1. Sr2ZnS3 (space group Pnma), P substituting for S (site 2 of 3), 1 in 24: r²SCAN calculated widest gap near the Fermi level 1.529 eV, calculated gap between filled and empty levels 0.592 eV
2. Pb<sub>4</sub>SnSe<sub>4</sub>Te (space group Cm, no. 8), aluminum dopant on a lead site (site 2 of 4), 1 in every 12 substituted: HSE06 calculated widest gap near the Fermi level 0.747 eV, calculated gap between filled and empty levels 0.000 eV [experiment: undoped Pb4SnSe4Te (alloy, Fm-3m): band gap 0.14 eV (300 K, handbook value)]
3. InGa<sub>2</sub>P<sub>2</sub>Sb (space group Cm, no. 8): HSE06 calculated widest gap near the Fermi level 1.163 eV, calculated gap between filled and empty levels 1.163 eV
4. ordered Cd<sub>0.75</sub>Hg<sub>0.25</sub>S<sub>0.75</sub>Se<sub>0.25</sub> (space group Cm, no. 8): HSE06 calculated widest gap near the Fermi level 1.426 eV, calculated gap between filled and empty levels 1.426 eV
5. Mg4STe3 (space group Pmm2): HSE06 calculated widest gap near the Fermi level 2.626 eV, calculated gap between filled and empty levels 2.626 eV
6. CsSnF<sub>2</sub>Br (space group Cm, no. 8), neutral lithium in an interstitial position, supercell size: 35 atoms: B3PW91 calculated widest gap near the Fermi level 2.076 eV, calculated gap between filled and empty levels 1.901 eV, net spin moment of the cell 1 μB, largest spin moment on one atom 0.356 μB
7. Zn3Mo2O9 (space group P21/m), Rh substituting for Zn (site 3 of 3), 1 in 6: PBE0 calculated widest gap near the Fermi level 3.837 eV, calculated gap between filled and empty levels 3.837 eV, net spin moment of the cell 1 μB, largest spin moment on one atom 0.707 μB
8. gamma-Ni<sub>2</sub>SiO<sub>4</sub>, manganese dopant on a nickel site, 1 in every 8 substituted: RS-DDH calculated widest gap near the Fermi level 2.817 eV, calculated gap between filled and empty levels 2.817 eV, net spin moment of the cell 19 μB, largest spin moment on one atom 4.530 μB
9. ordered Ga<sub>0.625</sub>Al<sub>0.375</sub>N (space group R3m, no. 160), boron dopant on a gallium site (site 4 of 5), 5% B doping: r²SCAN+SOC calculated widest gap near the Fermi level 2.643 eV, calculated gap between filled and empty levels 2.643 eV
10. Sc<sub>5</sub>GaN<sub>6</sub> (space group C2/m, no. 12), neutral vacancy on the scandium sublattice (site 1 of 3), supercell size: 36 atoms: r²SCAN (remark: doubtful: the moment doesn't fit the electron count, so bands are partly filled on this k-mesh) calculated widest gap near the Fermi level 1.072 eV, calculated gap between filled and empty levels 0.000 eV
11. zircon-type ZrSiO<sub>4</sub>, nickel dopant on a zirconium site, 1 in every 6 substituted: GGA-PBEsol (remark: doubtful: the moment doesn't fit the electron count, so bands are partly filled on this k-mesh) calculated widest gap near the Fermi level 3.186 eV, calculated gap between filled and empty levels 0.000 eV [experiment: undoped ZrSiO4 (body-centred tetragonal, I41/amd): band gap 6.5 eV (approximate)]
12. ordered CdS<sub>0.8</sub>Se<sub>0.2</sub> (space group R-3m, no. 166), neutral selenium on the cadmium site (site 3 of 3), supercell size: 30 atoms: PBEsol+D3 calculated widest gap near the Fermi level 0.229 eV, calculated gap between filled and empty levels 0.229 eV
13. Mg2SnGeN4 (space group Pc), Cu substituting for Mg (site 1 of 2), 25% Cu: r²SCAN calculated widest gap near the Fermi level 0.923 eV, calculated gap between filled and empty levels 0.144 eV
14. ordered CsNa<sub>0.5</sub>Li<sub>1.5</sub>As (space group Pm, no. 6), neutral sodium on the arsenic site (next to 4 Li and 2 Na), supercell size: 32 atoms: GW (G₀W₀@r²SCAN) (remark: doubtful) calculated widest gap near the Fermi level 0.607 eV, calculated gap between filled and empty levels 0.607 eV
15. InB3N4 (space group P3m1), neutral B interstitial, 32-atom cell: LDA calculated widest gap near the Fermi level 0.805 eV, calculated gap between filled and empty levels 0.000 eV
16. ordered InP<sub>0.6</sub>Sb<sub>0.4</sub> (space group C2, no. 5), neutral vacancy on the phosphorus sublattice (site 2 of 2), supercell size: 40 atoms: HSE06 calculated widest gap near the Fermi level 0.386 eV, calculated gap between filled and empty levels 0.000 eV
17. ZrVO<sub>4</sub>F (space group C2/m, no. 12), neutral zirconium on the vanadium site, supercell size: 28 atoms: DD-RSH-CAM (remark: doubtful) calculated widest gap near the Fermi level 3.900 eV
18. Na3BS3 (space group C2/c), neutral B vacancy, 28-atom cell: r²SCAN (remark: doubtful) calculated widest gap near the Fermi level 1.136 eV
19. Ga<sub>4</sub>Al<sub>3</sub>P<sub>2</sub>As<sub>5</sub> (space group P1, no. 1): HSE06 calculated widest gap near the Fermi level 2.098 eV, calculated gap between filled and empty levels 2.098 eV
20. Mg2ZrO4 (space group I41/amd): r²SCAN+D3(BJ)-ATM calculated widest gap near the Fermi level 5.305 eV, calculated gap between filled and empty levels 5.305 eV
21. Rb<sub>4</sub>K<sub>2</sub>Fe<sub>2</sub>O<sub>5</sub> (space group Cm, no. 8): HSE06 calculated widest gap near the Fermi level 2.727 eV, calculated gap between filled and empty levels 2.727 eV, largest spin moment on one atom 3.353 μB
22. Ge<sub>47</sub>Se (space group C2, no. 5): N12 calculated widest gap near the Fermi level 0.267 eV, calculated gap between filled and empty levels 0.000 eV
23. MgZn<sub>5</sub>S<sub>5</sub>Te (space group P3m1, no. 156), neutral zinc on the magnesium site, supercell size: 48 atoms: HSE06 calculated widest gap near the Fermi level 1.177 eV, calculated gap between filled and empty levels 1.177 eV
24. ordered SnPtS<sub>3.5</sub>Te<sub>0.5</sub> (space group Cm, no. 8), neutral tellurium on the tin site (next to 5 S and 1 Te), supercell size: 24 atoms: mBEEF calculated widest gap near the Fermi level 0.422 eV, calculated gap between filled and empty levels 0.422 eV
25. PtS (space group P42/mmc), Mg substituting for Pt, 25% Mg: PBEsol+SOC calculated widest gap near the Fermi level 0.309 eV, calculated gap between filled and empty levels 0.309 eV [experiment: undoped PtS (P42/mmc): optical gap 0.8 eV (298 K)]
26. ordered SnS<sub>0.5</sub>Se<sub>1.5</sub> (space group P1, no. 1): LDA calculated widest gap near the Fermi level 0.596 eV, calculated gap between filled and empty levels 0.596 eV
27. rhombohedral KNbO<sub>3</sub>: B3PW91 calculated widest gap near the Fermi level 3.995 eV, calculated gap between filled and empty levels 3.995 eV
28. MgSiO<sub>3</sub> post-perovskite (space group Cmcm, no. 63), platinum dopant on a silicon site, 25% Pt doping: HSE06 calculated widest gap near the Fermi level 3.936 eV, calculated gap between filled and empty levels 3.936 eV [experiment: undoped MgSiO3 (enstatite, Pbca): band gap 8.8 eV (300 K, normal-incidence specular reflectance)]
29. wurtzite MgTe (space group P63mc): LDA calculated widest gap near the Fermi level 2.259 eV, calculated gap between filled and empty levels 2.259 eV [experiment: band gap 3.49 eV (β, wurtzite, direct)]
30. TlCr<sub>5</sub>Se<sub>8</sub> (space group P-1, no. 2): HSE06 calculated widest gap near the Fermi level 0.913 eV, calculated gap between filled and empty levels 0.913 eV, largest spin moment on one atom 3.160 μB
31. ordered Sb<sub>2</sub>Se<sub>0.5</sub>Te<sub>2.5</sub> (space group R3m, no. 160), germanium dopant on an antimony site (site 2 of 4), 1 in every 16 substituted: v2-sregTM calculated widest gap near the Fermi level 0.367 eV, calculated gap between filled and empty levels 0.000 eV
32. Cu<sub>2</sub>HgBr<sub>3</sub>I (space group Cm, no. 8), neutral vacancy on the bromine sublattice (site 2 of 2), supercell size: 35 atoms: HSE06 calculated widest gap near the Fermi level 1.377 eV, calculated gap between filled and empty levels 0.297 eV, net spin moment of the cell 1 μB, largest spin moment on one atom 0.175 μB